{"compound": "S5SeSn3", "space_group": "Cm, monoclinic", "method": "PBE+D3(BJ)", "lattice constant a [Å]": 13.34, "lattice constant b [Å]": 3.698, "lattice constant c [Å]": 8.670, "β of the conventional cell [°]": 103.8}
{"compound": "B2 ScAl", "space_group": "Pm-3m", "method": "GGA-PBE", "lattice constant a [Å]": 3.380, "density [g/cm³]": 3.094, "mean distance to the nearest neighbour [Å]": 2.927, "mean distance from Al to its 8 nearest neighbours [Å]": 2.927, "experiment": "a = 3.45 Å (CsCl type, 298 K)"}
{"compound": "HgMg3O6Zn2", "space_group": "C2, monoclinic", "method": "GGA-PBEsol", "lattice constant a [Å]": 10.26, "lattice constant b [Å]": 4.700, "lattice constant c [Å]": 6.555}
{"compound": "Mo (molybdenum)", "space_group": "Im-3m, cubic", "method": "GGA-PBE", "lattice constant a [Å]": 3.161, "density [g/cm³]": 10.09, "mean distance to the nearest neighbour [Å]": 2.738, "mean distance from Mo to its 8 nearest neighbours [Å]": 2.738, "experiment": "a = 3.15 Å (bcc, 298 K), density = 10.22 g/cm³ (at STP)"}
{"compound": "LiVO2", "space_group": "R-3m", "method": "GGA-PBEsol", "lattice constant a [Å]": 2.764, "lattice constant c [Å]": 14.89, "density [g/cm³]": 4.546, "mean distance to the nearest neighbour [Å]": 2.008, "shortest distance between two atoms [Å]": 1.994, "experiment": "a = 2.84, c = 14.7 Å (α-NaFeO2 type), density = 4.4 g/cm³"}
{"compound": "delta-tungsten mononitride", "method": "GGA-PBE", "lattice constant a [Å]": 2.866, "lattice constant c [Å]": 2.905, "density [g/cm³]": 15.89, "mean distance to the nearest neighbour [Å]": 2.202, "shortest distance between two atoms [Å]": 2.202, "experiment": "a = 2.893, c = 2.826 Å (hexagonal, WC type (Bh), possibly oxygen-containing), density = 15940 kg/m³ (hexagonal)"}
{"compound": "CdPbTe2", "space_group": "R-3m, rhombohedral", "method": "GGA-PBE", "lattice constant a [Å]": 4.492, "lattice constant c [Å]": 21.93}
{"compound": "ZnAl2", "space_group": "P-3m1", "method": "GGA-PBEsol", "lattice constant a [Å]": 2.841, "lattice constant c [Å]": 13.37}
{"compound": "2H beta-gallium selenide", "system": "Se-site As (As(Se)), 1 in 16", "method": "PBE+D3(BJ)", "lattice constant a [Å]": 3.795, "lattice constant c [Å]": 15.62, "mean distance from the doped site to its 3 nearest neighbours [Å]": 2.415, "change in volume per atom [%]": -0.948}
{"compound": "gamma-Ge3N4", "space_group": "Fd-3m", "system": "O substituting for N, 1 in 16", "method": "GGA-PBEsol", "lattice constant a [Å]": 8.268, "mean distance from the doped site to its 4 nearest neighbours [Å]": 2.066, "change in volume per atom [%]": 1.287}
{"compound": "D022 VNi3", "space_group": "I4/mmm", "method": "GGA-PBE", "lattice constant a [Å]": 3.529, "lattice constant c [Å]": 7.214, "experiment": "a = 3.542, c = 7.173 Å (D022)"}
{"compound": "CuAu-ordered copper indium diselenide", "method": "r²SCAN", "lattice constant a [Å]": 4.124, "lattice constant c [Å]": 5.783}
{"compound": "trigonal selenium", "space_group": "P3_221, trigonal", "system": "substitutional Bi (Bi(Se)), 5.56% Bi", "method": "r2SCAN+D3(BJ)", "lattice constant a [Å]": 4.282, "lattice constant c [Å]": 5.130, "mean distance from the doped site to its 2 nearest neighbours [Å]": 2.723, "change in volume per atom [%]": -0.703}
{"compound": "S (sulfur)", "space_group": "P3_121, trigonal", "method": "PBE+D3(BJ)", "lattice constant a [Å]": 4.332, "lattice constant c [Å]": 4.425, "density [g/cm³]": 2.220, "mean distance to the nearest neighbour [Å]": 2.082, "mean distance from S to its 2 nearest neighbours [Å]": 2.082, "experiment": "S (S8 molecular solid, Fddd): density = 2.07 g/cm³ (298 K)"}
{"compound": "Ga3InSe3Te", "space_group": "P1, triclinic", "method": "PBE+D3(BJ)", "lattice constant a [Å]": 3.925, "lattice constant b [Å]": 6.766, "lattice constant c [Å]": 16.68}
{"compound": "Al8MoTi3", "space_group": "Imm2, orthorhombic", "method": "GGA-PBEsol", "lattice constant a [Å]": 3.898, "lattice constant b [Å]": 3.920, "lattice constant c [Å]": 24.07}
{"compound": "ZrSiS (zirconium silicon sulfide)", "space_group": "P4/nmm, tetragonal", "method": "r²SCAN", "lattice constant a [Å]": 3.548, "lattice constant c [Å]": 8.153, "experiment": "a = 3.544 Å (tetragonal)"}
{"compound": "CGePbTe", "space_group": "P3m1, trigonal", "method": "rev-vdW-DF2", "lattice constant a [Å]": 3.307, "lattice constant c [Å]": 9.161, "density [g/cm³]": 8.026, "mean distance to the nearest neighbour [Å]": 2.300, "mean spacing of the layers [Å]": 9.161}
{"compound": "La3NbO7", "space_group": "Cmcm, orthorhombic", "method": "r²SCAN", "lattice constant a [Å]": 11.18, "lattice constant b [Å]": 7.556, "lattice constant c [Å]": 7.778, "density [g/cm³]": 6.282, "mean distance to the nearest neighbour [Å]": 2.159, "mean distance from La to its 7 nearest neighbours [Å]": 2.519, "experiment": "a = 11.176, b = 7.639, c = 7.761 Å (polycrystal, X-ray diffraction, on the paper's own axes)"}
{"compound": "BiSScTe2", "space_group": "R3m, rhombohedral", "method": "PBE+D3(BJ)", "lattice constant a [Å]": 4.046, "lattice constant c [Å]": 59.03}
{"compound": "MgCd2S2Se", "space_group": "P3m1", "method": "GGA-PBE", "lattice constant a [Å]": 4.205, "lattice constant c [Å]": 20.57}
{"compound": "Pt2SSe2Te", "space_group": "P3m1, trigonal", "method": "r2SCAN+D3(BJ)", "lattice constant a [Å]": 3.777, "lattice constant c [Å]": 10.12}
{"compound": "wurtzite gallium nitride", "system": "N-site S (S(N)), 1 in 18", "method": "GGA-PBEsol", "lattice constant a [Å]": 3.223, "lattice constant c [Å]": 5.270, "mean distance from the doped site to its 4 nearest neighbours [Å]": 2.276, "change in volume per atom [%]": 4.351}
{"compound": "TiNbGe2", "space_group": "Cmmm", "method": "GGA-PBEsol", "lattice constant a [Å]": 3.610, "lattice constant b [Å]": 4.681, "lattice constant c [Å]": 7.584, "density [g/cm³]": 7.412, "mean distance to the nearest neighbour [Å]": 2.599, "shortest distance between two atoms [Å]": 2.579}
{"compound": "NiAl (nickel monoaluminide)", "system": "(11-20)-cut slab, about 8 Å thick ({110} on the underlying cubic axes)", "method": "GGA-PBE", "lattice constant a [Å]": 4.209, "lattice constant b [Å]": 4.731, "mean distance to the nearest neighbour [Å]": 2.455, "height between the outermost atoms [Å]": 6.938}
{"compound": "ordered MgS0.25Se0.75", "space_group": "Pm, monoclinic", "system": "S-site As (As(S)), 1 in 4", "method": "GGA-PBEsol", "lattice constant a [Å]": 6.649, "lattice constant b [Å]": 4.210, "lattice constant c [Å]": 7.282, "mean distance from the doped site to its 4 nearest neighbours [Å]": 2.608, "change in volume per atom [%]": 1.156}
{"compound": "CuOSY", "space_group": "Pmm2, orthorhombic", "system": "under +1.6% of biaxial strain in the (001) plane (on the ordered crystal's own axes)", "method": "GGA-PBEsol", "lattice constant a [Å]": 3.880, "lattice constant b [Å]": 4.301, "lattice constant c [Å]": 4.027}
{"compound": "K2PdCl4 (potassium tetrachloropalladate)", "space_group": "P4/mmm, tetragonal", "system": "K-site Sr (Sr(K)), under +0.75% of biaxial strain in the (001) plane, 1 in 8", "method": "GGA-PBEsol", "lattice constant a [Å]": 7.037, "lattice constant c [Å]": 4.007, "mean distance from the doped site to its 8 nearest neighbours [Å]": 3.025, "change in volume per atom [%]": -1.683}
{"compound": "Au5La2Pd5", "space_group": "P-3m1, trigonal", "method": "GGA-PBE", "lattice constant a [Å]": 5.509, "lattice constant c [Å]": 9.215}
{"compound": "FeLa3O6", "space_group": "R3, rhombohedral", "system": "O-site N (N(O)) (next to 1 Fe), 16.7% N", "method": "GGA-PBEsol", "lattice constant a [Å]": 5.874, "lattice constant c [Å]": 13.95, "mean distance from the doped site to its nearest neighbour [Å]": 1.768, "change in volume per atom [%]": -0.884}
{"compound": "Al3AsGa3Sb5", "space_group": "P1, triclinic", "method": "DFT-LDA", "lattice constant a [Å]": 4.251, "lattice constant b [Å]": 7.362, "lattice constant c [Å]": 11.23}
{"compound": "HgLiP", "space_group": "R3m, rhombohedral", "system": "Hg-site In (In(Hg)), under +3% of biaxial strain in the (111) plane, 1 in 8", "method": "GGA-PBE", "lattice constant a [Å]": 4.486, "lattice constant c [Å]": 10.55, "mean distance from the doped site to its 4 nearest neighbours [Å]": 2.667, "change in volume per atom [%]": 0.522}